Cr4VTe8 (P-3m1), Bi substituting for Te (3-fold site), 1 in 16
functional: HSE06
substitutional energy: 1.44 eV

Hf5Si3 (P63/mcm), Be substituting for Si, 1 in 12
functional: r2SCAN
lattice parameter a: 7.845 angstrom
c lattice constant: 5.493 angstrom
average distance from the dopant site to its 11 nearest neighbors: 2.863 angstrom
atomic volume change ΔΩ/Ω0: -0.282 %

ordered WRu₃Si₀.₅Ge₁.₅ (I4mm, tetragonal)
functional: PET-OMat-S (machine-learned potential)
volume: 14.0 A^3/atom

VRu3Si2 (P4/mmm)
functional: PBEsol
mean density of states in a window of roughly ±0.2 eV centred on EF: 0.562 states/eV per atom
near-EF spin polarization: 0.18 %
G_VRH: 124.8 GPa
aggregate Young's modulus Y (VRH): 325.4 GPa
elastic constant C11: 472.5 GPa
elastic constant C12: 165.0 GPa

Cu₂SnTe₃ (Cm, monoclinic), magnesium substituting for tin (MgSn), 1 in every 5 substituted
functional: HSE06
mean density of states in a window of roughly ±0.4 eV centred on EF: 0.247 states/eV per atom

NbSeBr₃ (P2/c, monoclinic), neutral niobium self-interstitial (Nbᵢ), 40-atom supercell
functional: rVV10
total spin magnetic moment of the cell: 1 μB
max. atomic spin moment ms: 0.691 μB

MgCd₂SSe₂ (Immm, orthorhombic), neutral cadmium vacancy (VCd), 30-atom supercell
functional: HSE06
calculated largest Eg near the Fermi energy: 1.369 eV
calculated ε(lowest unoccupied) − ε(highest occupied): 0.000 eV

ScTiNi₂ (P4/mmm, tetragonal), platinum substituting for nickel (PtNi), x_Pt = 25%
functional: OFR2
mean density of states in a window of roughly ±0.4 eV centred on EF: 0.872 states/eV per atom

Ag₄GeSb₃Te₈ (R3̄m, rhombohedral)
functional: r2SCAN
mean density of states in a window of roughly ±0.4 eV centred on EF: 0.274 states/eV per atom

YCu₄Al₂ (I4/mmm, tetragonal)
functional: SevenNet-l3i5 (machine-learned potential)
volume: 15.1 A^3/atom

Hf₂Zr₃NbN₆ (P4mm, tetragonal), carbon substituting for nitrogen (CN) (next to 1 Hf and 5 Zr), x_C = 8.33%
functional: r2SCAN
mean density of states in a window of roughly ±0.4 eV centred on EF: 0.300 states/eV per atom

rock-salt PbSe
functional: HSE06
calculated largest Eg near the Fermi energy: 0.751 eV
calculated ε(lowest unoccupied) − ε(highest occupied): 0.751 eV
expt.: band gap 0.27 eV (powder, diffuse reflectance)

Co₇B₃ (P6₃mc, hexagonal), manganese substituting for cobalt (MnCo) (site 1 of 3), 1 in every 28 substituted
functional: r2SCAN
substitutional energy: -0.25 eV

VFe₄Au (F4̄3m, cubic)
functional: PBEsol
remark: doubtful
lattice parameter a: 6.624 angstrom

SrPdZnGe₂ (I4̄m2, tetragonal), platinum substituting for palladium (PtPd), 1 in every 5 substituted
functional: WC
remark: doubtful: it includes the strain energy of another functional's geometry
substitutional energy: -0.01 eV

CuHgSeBr (Pmma, orthorhombic), indium substituting for mercury (InHg) (site 2 of 2), 1 in every 8 substituted
functional: HSE06
remark: doubtful: it includes the strain energy of another functional's geometry
substitutional energy: 0.57 eV

YBiV₂O₈ (I4̄m2, tetragonal), (100) face, d_slab = 7.2 Å
functional: HSE06
specific surface energy: 0.39 J/m^2

Cs₂PbF₆ (P3̄m1, trigonal), neutral lead self-interstitial (Pbᵢ), 27 atoms per supercell, pure elements as reference
functional: HSE06
remark: doubtful: it includes the strain energy of another functional's geometry
energy of formation: -0.64 eV

K₄Ta₃BiO₁₂ (Im3̄m, cubic), neutral oxygen vacancy (VO) (next to 1 Bi and 1 Ta), 40 atoms per supercell, pure elements as reference
functional: HSE06
remark: doubtful: it includes the strain energy of another functional's geometry
energy of formation: 1.53 eV

Ti₈C₃N₂ (C2/m, monoclinic), (110) face, d_slab = 10.2 Å
functional: GAM
mean density of states in a window of roughly ±0.2 eV centred on EF: 0.830 states/eV per atom

AgRh5Co6Al4 (Cm)
functional: PBEsol
mean density of states in a window of roughly ±0.4 eV centred on EF: 0.805 states/eV per atom
near-EF spin polarization: -42.57 %
max. atomic spin moment ms: 1.833 μB

ordered ZnS₀.₂₅Te₀.₇₅ (I4̄2m, tetragonal)
functional: PBEsol
remark: doubtful
static dielectric constant κ: 11.1

Sc₂Mn₃Al (R3̄m, rhombohedral), neutral aluminum vacancy (VAl), 24 atoms per supercell, pure elements as reference
functional: HSE06
remark: doubtful: it includes the strain energy of another functional's geometry
energy of formation: 2.95 eV

Co₃PtNi₂ (P3m1, trigonal), (112̄0) face, d_slab = 6.4 Å
functional: PBEsol
calculated energy band gap: 0.00 eV

Mg₅Zn₄ (I4/mmm, tetragonal), (100) face, d_slab = 13.1 Å
functional: r2SCAN
mean nearest-neighbour distance: 2.759 angstrom
film thickness (nucleus to nucleus): 12.12 angstrom
minimum interatomic distance: 2.555 angstrom

ordered Hf₀.₅Zr₀.₅NbSn (I4mm, tetragonal)
functional: PBEsol+DMFT
maximum long-time d-shell magnetic moment in the paramagnetic phase: 0.116 μB
instantaneous d-shell moment (maximum over sites): 1.725 μB
QP mass enhancement: 1.062

YNi₂Zn₄ (I4/mmm, tetragonal), (101) face, d_slab = 11.7 Å
functional: PET-OMat-S (machine-learned potential)
specific surface energy: 1.39 J/m^2

Ca₂Ag₃In₂ (C2/m, monoclinic), (100) face, d_slab = 5.1 Å
functional: r2SCAN
work function φ: 3.40 eV

rock-salt SnSe, germanium substituting for selenium (GeSe), 1 in every 16 substituted
functional: PBEsol
lattice parameter a: 5.915 angstrom
average distance from the dopant site to its 6 nearest neighbors: 2.850 angstrom
atomic volume change ΔΩ/Ω0: -1.486 %

Ag4Cu (C2/m)
functional: LDA
remark: doubtful: it includes the strain energy of another functional's geometry
ΔEf: 0.07 eV per atom

Pd8Bi3P (Cm)
functional: PET-MAD-S 1.6 (machine-learned potential)
remark: doubtful: it relaxed to a cell whose proportions differ from the given one's by over 8%
bulk modulus: 118 GPa

Cu3SbSe4 (I-42m), Pd substituting for Sb, 1 in 4
functional: HSE06
substitutional energy: 1.41 eV